rock-salt SiC [Fm-3m] by LDA => volume 8 Å³ per atom; vs measured: SiC (R3m): volume = 10.33 Å³/atom (diffraction)
wolframite NiWO4, uniaxially strained by +2.4% along [100] by PBE => electron effective mass 0.95 electron masses
KNaGeF6 [F-43m, no. 216], (001) plane strained biaxially by -0.5% by GW (G₀W₀@PBE) => calculated band gap 10.4 eV
ordered Ge0.75Si0.25 [C2/m, no. 12] by PET-OMat-S (machine-learned potential) => lowest optical phonon at the zone centre (negative if imaginary) 86.33 cm⁻¹
B2 PtAl by r2SCAN+rVV10 => bulk modulus 210 GPa
TaTiCo6 [P-6m2, no. 187] by MACE-MPA-0 (machine-learned potential) => shear modulus (Hill average) 84.45 GPa, Young's modulus (Hill average) 222.9 GPa, elastic constant C11 357.6 GPa, elastic constant C12 162.6 GPa, elastic constant C13 126.6 GPa, elastic constant C33 315.5 GPa
CuGaS2 [P3m1, no. 156], (10-10) plane strained biaxially by -2% by PBE => volume 19 Å³ per atom; vs measured: unstrained CuGaS2 (I-42d): volume = 18.75 Å³/atom (diffraction)
Cd5ZnS5Se [P31m, no. 157] by PBEsol => volume 24 Å³ per atom
TaVMoC2 [R3m, no. 160] by PW91 (remark: doubtful: it includes the strain energy of another functional's geometry) => formation energy -0.5 eV per atom
NaCl-type SnS by optB88-vdW => volume 26 Å³ per atom; vs measured: volume = 24.39 Å³/atom (diffraction)
GeSi4C7 [P-6, no. 174], +0.75% shear deformation between [11-20] and [1-100] by HSE06@PBE => calculated band gap 0.8 eV
Ca2V3Ag2O10 [I4/mmm, no. 139] by PBE+U => largest spin moment on one atom 0.460 μB